Calculated properties

Within r2SCAN+rVV10, LiPbP3O9 (P-1) is found to have a bulk modulus of 56 GPa.
orthorhombic Ca3Mo2O7 (#36) was studied in r2SCAN, for one domain at 0 K, where its size of the longitudinal piezoelectric coefficient d along c equals 5.0 pC/N.
The (10-13) surface of hexagonal SrNi2Ge (#194) (NSP calculation) was studied in DFT (r2SCAN), where its work function equals 3.37 eV.
zinc selenide was studied in DD-RSH-CAM with spin-orbit coupling, where its calculated band gap equals 2.91 eV. Experimentally, it has a band gap of 2.71 eV (direct).
hexagonal MnCuGa (#194) was studied in r2SCAN+DMFT at 600 K with a fixed double counting, paramagnetic, with an assumed rate for phonons, where its resistivity at 600 K by DMFT equals 190 μΩ cm and its paramagnet's Seebeck coefficient at 600 K by DMFT equals 9 μV/K.
Within hybrid DFT (HSE06), monoclinic BaGa4O7 (#15) is found to have an energy of formation of -2.18 eV/atom.
Within DFT (r2SCAN), CsCl-type RhBe is found to have a resistivity at 300 K of a square wire 8 nm wide in r2SCAN, with any correction for spin-orbit coupling of 12.2 μΩ cm, a Drude lifetime of the electrons at 300 K in r2SCAN, with any correction for spin-orbit coupling of 10.4 fs, a phonon-limited resistivity at 77 K by Ziman's formula in r2SCAN, with any correction for spin-orbit coupling of 0.72 μΩ cm, a plasma energy in r2SCAN, with any correction for spin-orbit coupling of 8.81 eV, a rise of the phonon-limited resistivity with temperature at 300 K of 0.395 % per K and a ratio of the highest to the lowest resistivity by direction in r2SCAN, with any correction for spin-orbit coupling of 1.00.
Within DFT (r2SCAN), hexagonal DyCuGe (#186) is found to have a shear modulus of 56 GPa and a Young's modulus of 140 GPa.
rhombohedral La6N5 (#166) was studied in r2SCAN+rVV10, where its energy of formation equals -1.47 eV/atom.
Within DFT (r2SCAN), triclinic CeHf7O16 (#2) is found to have a calculated band gap of 2.30 eV.
rhombohedral Cr2Ta2O11 (#166) (gap: G0W0, wavelength: 193, thickness: 500) was studied in an independent-particle absorption spectrum (r2SCAN, shifted to G0W0's gap), where its calculated height of the onset of absorption above the band gap equals 0.09 eV, its refractive index at 193 nm equals 1.91 and its birefringence at 193 nm equals 0.107.
Within r2SCAN+rVV10, the (100) surface of Ba4Bi3 (I-43d) is found to have an ionization energy of 2.57 eV.
Within HSE06+D3, orthorhombic TiGeTe4 (#36) is found to have a calculated least direct gap of 0.70 eV, a density of 6.82 g/cm³ and an energy above competing phases of -8 meV/atom.
Within anisotropic Eliashberg theory in r2SCAN, hexagonal V4GaC3 (#194) is found to have a superconducting temperature by anisotropic Eliashberg theory in r2SCAN, with any correction for spin-orbit coupling of 0.0 K.
Within DFT (r2SCAN), orthorhombic Mn6CoRu (#65) is found to have a density of 7.55 g/cm³, an energy above competing phases of 23 meV/atom, a cohesive energy of 3.94 eV/atom and a states at Fermi level of 0.35 per eV per atom.
Within DFT (r2SCAN), Hg2Tl6Sb (P-62m) is found to have a density of 10.52 g/cm³, an energy above competing phases of 9 meV/atom, a cohesive energy of 1.80 eV/atom and a states at Fermi level of 0.26 per eV per atom.
Within r2SCAN+U, monoclinic Mg4Fe3GaO4(BO3)4 (#6) is found to have a shear modulus of 77 GPa and a Young's modulus of 199 GPa.
The (110) surface of tetragonal HfSn2O4 (#135) was studied in r2SCAN+rVV10, where its surface energy equals 0.48 J/m2.
Within HSE06+D3, rhombohedral Bi2Se2S (#166) is found to have a calculated band gap of 0.55 eV.
orthorhombic K2SrCdSb2 (#26) was studied in DFT (r2SCAN), where its net moment equals 0.00 μB/atom.
The (30-31) surface of hexagonal SrCo2In9 (#191) (NSP calculation) was studied in DFT (r2SCAN), where its surface energy equals 0.78 J/m2.
Within DFT (r2SCAN), monoclinic TiNb4In (#12) is found to have a volume of 18.4 Å³/atom.
tetragonal Ga2SiTe (#122) was studied in hybrid DFT (HSE06), where its electronic permittivity equals 11.52, its lowest optical vibration at Γ equals 65 cm⁻¹ and its highest vibration at Γ, with the longitudinal shift equals 415 cm⁻¹.
Within hybrid DFT (HSE06), tetragonal ordered Mg0.8Cd0.2Te (#82) is found to have an energy of formation of -0.95 eV/atom.
tetragonal BaO2 (I4/mmm) was studied in r2SCAN0, where its volume equals 16.4 Å³/atom. Experiment gives it a volume of 16.33 Å³/atom (diffraction).
Within Kwant, on bands from HSE06 with spin-orbit coupling, triclinic BaSi7P10 (#1) (remark: for an indirect gap, without phonons) is found to have a peak forward tunnelling current of -2.9 log₁₀ of A/cm², a tunnelling resistance at zero bias of 0.4 log₁₀ of Ω cm² and a tunnelling current at a reverse bias of 0.3 V of 2.1 log₁₀ of A/cm².
Within DFT (r2SCAN), the (100) surface of orthorhombic TiW5 (#65) is found to have a surface energy of 3.28 J/m2.
The (010) surface of orthorhombic La2GeAs (#63) was studied in DFT (r2SCAN), where its surface energy equals 0.69 J/m2.
tetragonal Pd3Cu13 (#123) was studied in r2SCAN, quasi-harmonic to first order, where its mean linear thermal expansion at 300 K by r2SCAN equals 14.27 10⁻⁶/K, its mean linear thermal expansion from 300 to 1000 K by r2SCAN equals 14.9 10⁻⁶/K, its mean Grüneisen parameter at 300 K by r2SCAN equals 2.16 and its thermal pressure coefficient at 300 K by r2SCAN equals 6.99 MPa/K.
Within hybrid DFT (HSE06), zircon-type scandium vanadate (#141) is found to have a calculated band gap of 4.16 eV. When it is measured, the optical gap is 3.49 eV (77 K, lowest band of the luminescence excitation spectrum).
Within DFT (r2SCAN), cubic Ba4SiP4 (#218) is found to have a lattice thermal conductivity in its best direction at 600 K by the Boltzmann equation in r2SCAN of 1.19 W/(m K).
CdZn2S3 (Cc) was studied in DD-r2SCANH with spin-orbit coupling, where its excess of the least direct gap over the band gap by DD-r2SCANH equals 0.00 eV.